Simulation summary

GdNbO4 [I41/a], (001) surface, 5.5 Å film by HSEsol → magnetic moment per atom 1.17 μB/atom
Cu2ZnIn2Se4S [Cm] by MACE-MPA-0 (machine-learned potential) → aggregate shear-wave velocity VS 1.995 km/s, Debye temperature derived from elastic moduli 229.8 K
Ge5 Si7 [Pmm2], Sn replacing Ge (site 4 of 5), 10% Sn by HSE06 → computed widest DOS gap near the Fermi level EF 0.866 eV, computed HOMO-LUMO gap 0.866 eV
Au2 Cu13 (001) surface [P-1], 11.0 Å film by PBEsol → work function 4.62 eV
Ni1 Sb4 Sn1 Zr10 [C2], neutral Ni antisite on the Zr site (6-fold site), 32-atom cell, from the pure elements by PET-OMat-S (machine-learned potential) → ΔEf 1.01 eV
barium chromate(VI) [I4_1/amd], (100) slab, 11.7 Å film by HSE06 → computed E_gap 4.06 eV [observed: bulk BaCrO4 (Pnma): band gap 2.63 eV (powder, UV-visible diffuse reflectance)]
K2NiF4-type potassium tetrafluorocobaltate(II) by r2SCAN → computed E_gap 0.00 eV
sodium tetrathiotantalate (100) surface [I-42m], 9.2 Å film by HISS → computed E_gap 3.01 eV
Hf1 Nb2 O8 Ti1 [C2], neutral missing Nb atom, 36-atom cell by PBEsol (remark: doubtful) → total spin magnetic moment of the cell 0.000 μ_B
Al8 In1 (100) surface [I4/mmm], 8.8 Å film by MS1 (remark: doubtful: it includes the strain energy of another functional's geometry) → surface energy γ 0.92 J/m^2
Ag1 Au2 Ca4 Pd1 [R-3m] by PET-OMat-S (machine-learned potential) → V/N 24.1 A^3/atom
MgPt7 [Fm-3m], Fe substituting for Pt (next to 12 Pt), 3.57% Fe by PBEsol → average DOS within approximately ±0.4 eV of the Fermi level 0.958 states/eV per atom, spin polarization near EF 2.09 %, total spin magnetic moment of the cell 3.865 μ_B, maximum atom-resolved spin moment 3.023 μ_B